First-principles data

formula	symmetry	case	measured	theory	remark	result
α-Cr	-	+1% biaxial strain in the (001) plane	-	PBEsol	doubtful: two programs disagree under PBEsol	imaginary part of the refractive index at 589 nm 4.169; imaginary part of the refractive index at 193 nm 1.590
Mn3Fe2Ni2	R3m	-	-	SevenNet-l3i5 (machine-learned potential)	-	formation energy per atom 0.00 eV atom⁻¹
InGeS3	P-31m, trigonal	-	-	rev-vdW-DF2	-	formation energy per atom -0.53 eV atom⁻¹
Y4PtGa3	Imm2	-	-	HISS	-	computed energy gap 0.00 eV
NbRuFeIn	F-43m	-	-	HSE12s	-	Poisson's ratio from the Hill-averaged bulk and shear moduli 0.254; polycrystalline P-wave velocity 6.178 km/s; transverse acoustic velocity vT in polycrystalline form 3.550 km/s; θD from the mean sound velocity 475.3 K
anatase (TiO2)	-	-1% biaxial strain in the (001) plane	unstrained TiO2 (I41/amd): volume = 11.36 Å³/atom (diffraction)	r2SCAN	-	mean atomic volume 11.4 Å3/atom
PtAg2Au2	Cm, monoclinic	-	-	PET-OMAD-S (machine-learned potential)	-	mean atomic volume 16.3 Å3/atom
Bi4GeSe3	P2/c, monoclinic	-	-	PBEsol	-	formation energy per atom -0.13 eV atom⁻¹
Na2BeGeSb2	P3m1	-	-	HSE06	-	computed energy gap 1.16 eV
CoNi5	P4/mmm, tetragonal	-	-	PET-OMat-S (machine-learned potential)	-	compression modulus 201 GPa
PbI2	-	sheet, -1% biaxial strain in its plane	-	PBEsol	-	me* 0.25 m₀
Rb2NbBr2I4	C2/m, monoclinic	-	-	PBEsol	-	DOS within ~0.2 eV of EF 0.980 states/eV per atom
PdO2F2	P-1, triclinic	+2.4% biaxial strain in the (100) plane, other dimensions held	-	r2SCAN+D3(BJ)	-	average nearest-neighbor distance 1.716 Å; shortest O–neighbor distance in the first coordination shell 1.290 Å; maximum distance from O to its first-shell neighbors 1.290 Å
Ba6MgAg	I4/mmm, tetragonal	-	-	LDA	-	DOS within ~0.2 eV of EF 1.310 states/eV per atom
Cr6Al2GaB6	C2/m, monoclinic	+3% biaxial strain in the (100) plane	-	PBEsol	-	DOS within ~0.4 eV of EF 0.615 states/eV per atom; E_strained − E_unstrained 24.95 meV per atom; half-trace of the in-plane stress tensor (compression negative) 14.00 GPa
YCo2P2	P4/nmm	-	-	PBEsol	-	computed energy gap 0.00 eV